DFT results

Formula & Symmetry & System & Method & Remark & Cell volume per atom [Å3/atom] & expt. \\
\hline
TiMo2S6 & Cm & - & rev-vdW-DF2 & - & 17.9 & - \\
CrPd2Ag & P4/mmm & pressure: 8 GPa & r²SCAN & - & 14.7 & - \\
Nb15Mo & Cmmm & - & MACE-MPA-0 (machine-learned potential) & - & 18.0 & - \\
ScAgTiSe4 & Imma & - & GGA-PBEsol & - & 23.0 & - \\
cubic K2SnCl6 & Fm-3m & -2% biaxial strain in the (001) plane & DFT-LDA & - & 24.6 & unstrained K2SnCl6 (Fm-3m): volume = 27.45 Å³/atom (diffraction) \\
GaAlBi2 & Pmm2 & (001) plane strained biaxially by +3% & r²SCAN & - & 33.1 & - \\
C12H30I4N2 & C2/m & at 3 GPa & r²SCAN & - & 9.6 & C12H30I4N2 (C2/m) at ambient pressure: volume = 11.72 Å³/atom (295 K, diffraction) \\
SrFe2Se4 & I4/m & (001) plane strained biaxially by +1.6% & r²SCAN & doubtful & 25.3 & - \\
CdSrPBr & R3m & - & PET-OMat-S (machine-learned potential) & - & 31.1 & - \\
CuAg5 & Cmmm & (001) plane strained biaxially by +1.5% & GGA-PBEsol & - & 15.9 & - \\
Ba3SrIr2O9 & P-3m1 & - & r²SCAN & - & 15.8 & - \\
VPt3 & Pm-3m & at 6 GPa & r²SCAN & - & 14.6 & VPt3 (Pm-3m) at ambient pressure: volume = 14.49 Å³/atom (diffraction) \\
Ti3NbAl8 & Cm & uniaxial strain ε = +2% along [010] & r²SCAN & - & 15.9 & - \\
CoIr3 & Pm-3m & - & GGA-PBEsol & - & 13.2 & - \\
B2 PbSe & - & pressure: 4 GPa & SevenNet-l3i5 (machine-learned potential) & - & 25.3 & PbSe (Fm-3m) at ambient pressure: volume = 28.45 Å³/atom (120 K, diffraction) \\
Zr2Co2Li & Immm & uniaxial strain ε = -3% along [010] & DFT-LDA & - & 14.5 & - \\
In2PSb & P-4m2 & - & r²SCAN & - & 24.3 & - \\
RbSO4F & P-1 & - & GGA-PBEsol & - & 15.7 & - \\
NaCl-type HgSe & - & initialized in the I4/mmm phase & OFR2 & - & 23.1 & HgSe (F-43m): volume = 28.07 Å³/atom (diffraction) \\
NiCuAl2 & Imm2 & +3% biaxial strain in the (001) plane & EAM (force field) & doubtful: it relaxed to a cell whose proportions differ from the given one's by over 8% & 14.4 & - \\
Co4CdIn3 & P4/mmm & - & HSE & - & 14.6 & - \\
Cs3KAg2P2 & Pm & - & HSE & - & 34.2 & - \\
ScZrN & P-6m2 & - & GGA-PBEsol & - & 15.5 & - \\
In4GaAs4Sb & R3m & - & GGA-PBEsol & - & 28.3 & - \\
PdAu2 & C2/m & uniaxial strain ε = -2.4% along [010] & GGA-PBEsol & - & 16.1 & - \\
HfZrTi2Pd4Cu4Ga4 & I-42m & pressure: 2.5 GPa & PET-MAD-S 1.6 (machine-learned potential) & - & 14.6 & - \\
Y4Al5Zn & Amm2 & - & HSEsol & - & 21.8 & - \\
MoRh8 & I4/mmm & (001) plane strained biaxially by -3% & PET-OMAD-S (machine-learned potential) & - & 13.2 & - \\
C18H4Cl4As4S4 & P-1 & - & r2SCAN+D3(BJ)-ATM & - & 16.1 & - \\
BiO2 & C2/c & - & PET-MAD-S 1.6 (machine-learned potential) & - & 14.2 & volume = 13.98 Å³/atom (diffraction) \\
Si & - & - & optPBE-vdW & - & 20.6 & volume = 20.02 Å³/atom (298 K, diffraction) \\
Fe3Ni4Si & I4/mmm & - & GGA-PBEsol & - & 10.7 & - \\